Calculated properties

* scandium aluminum carbide (ScAl3C3) (No. 194), Sn replacing Al (Sn_Al) (4-fold site), substitution level 1/24: PBE (remark: doubtful) substitution energy E_sub 2.42 eV
* ordered W0.75Mo0.25STe (No. 6), neutral vacant S site (Va_S) (site 4 of 4), 24-atom supercell, elemental reference states: PBEsol (remark: doubtful: it includes the strain energy of another functional's geometry) E_form 2.73 eV
* zincblende BP (110) surface, 20.9 Å thick layer: PBEsol theoretical direct band gap 1.350 eV; vs lab value: BP (F-43m): smallest direct gap = 4.25 eV (film, photo- and electroreflectance)
* L12 LaSn3 (No. 221): PET-OMat-S (machine-learned potential) bulk modulus K 53 GPa; vs lab value: bulk modulus = 51.5 GPa (295 K, from elastic constants of the neutron phonon dispersion)
* scandium aluminum oxide (ScAlO3) (No. 161), (11-20) facet, 7.6 Å thick layer: LDA electron affinity 3.28 eV
* 9R Li (R-3m), Cd substituting for Li (site 1 of 2), 1 in 48: PBEsol D(E) averaged from about 0.4 eV below to about 0.4 eV above EF 0.463 states/eV per atom
* t-ZrO2 (100) surface, 9.0 Å thick layer: PBEsol surface energy 1.51 J/m²; vs lab value: ZrO2 (tetragonal, P42/nmc): mean surface energy = 0.9 J/m² (nanostructure, surface enthalpy, nanocrystalline samples, area from XRD crystallite size, oxide melt solution calorimetry)
* ordered Hf0.5Ti0.5Si, (100) film, ≈7-Å-thick layer with the outermost Ti substituted by Ta, indices in the ordered crystal's lattice basis: PBEsol workfunction 4.01 eV
* ordered Mg0.75Zn0.25O (No. 139): HSE06@PBE theoretical direct band gap 5.038 eV
* infinite-layer CaCuO2, neutral Cu on the Ca site (Cu_Ca), 32 atoms/cell: LDA average outward displacement of the defect's nearest neighbors -0.007 Å, greatest distance moved by any host atom 0.147 Å
* Si (No. 2), substitutional B atom (B_Si) (site 2 of 4), substitution level 1/32: MACE-MPA-0 (machine-learned potential) substitution energy E_sub 0.97 eV
* NbW intermetallic (No. 67), (010) facet, 4.6 Å thick layer: WC D(E) averaged from about 0.2 eV below to about 0.2 eV above EF 1.204 states/eV per atom
* W3Ni intermetallic (No. 221), (111) facet, 8.9 Å thick layer: optB88-vdW workfunction 5.25 eV
* Fe (Fm-3m), (111) surface, 5.9 Å film: PBE (remark: doubtful) workfunction 5.17 eV; vs lab value: Fe (Im-3m): work function = 4.81 eV ((111) face)
* indium lead telluride (InPbTe2), (110) film, ~13 Å thick ({100} of the parent cubic lattice): PBE workfunction 4.27 eV
* AlGa7P7Sb (Cm): PBE avg. distance from Ga to its 4 NNs 2.423 Å, avg. distance from Al to its 4 NNs 2.435 Å